Cs4Cd2GeSiTe8 (Cc), (021) surface; r²SCAN+rVV10 (remark: perhaps lowered by a distortion); surface energy: 0.3 J/m2
CrAlBeO4 (Pnma, #62); r²SCAN+U; net magnetic moment: 0.0 μB/atom
Mg3Bi2 (P42/nmc); DFT-r2SCAN; volume: 31 Å³/atom
Al4ZnAg (P63/mmc, #194); DFT-r2SCAN; width of the hyperbolic range of photon energy: 0.00 eV; chroma C*: 1; lightness L*: 93; redness a*: 1; yellowness b*: -1; least plasma energy over polarisations: 7.99 eV
chalcopyrite ZnGeAs2(110) surface; r²SCAN+rVV10; surface energy: 0.8 J/m2
Li2RbI2Br (P-4m2, #115); a symmetry test for polarity (on r²SCAN+rVV10's structure); ideal switching field: 0 MV/cm
Ac3ThBi4 (R-3m); DFT-r2SCAN; volume: 39 Å³/atom
WAlO4 (C2/m, #12); first-order quasi-harmonic phonons in HSE06 (with r²SCAN's k-mesh correction); volume at 300 K with vibrations by HSE06: 9.92 Å³ per atom; share of the positive part of the expansion at 300 K that modes with a negative Grüneisen parameter cancel, by HSE06: 1 %; vs lab value: volume = 9.78 Å³/atom (diffraction)
NiCr (P4/mmm, #123); DFT-r2SCAN; formation energy: 0.0 eV/atom
Ge3As2Te3 (R3m, #160); rev-vdW-DF2; volume: 26 Å³/atom
Bi2Ti2O7 (Cc); r²SCANh; calculated band gap: 3.7 eV; vs lab value: Bi2Ti2O7 (pyrochlore, Fd-3m): band gap = 2.8 eV (approximate)
GaRhV6 (Pm-3, #200); DFT-r2SCAN; density: 7.43 g/cm³; energy above competing phases: 15 meV/atom; cohesive energy: 4.84 eV/atom; states at Fermi level: 0.99 per eV per atom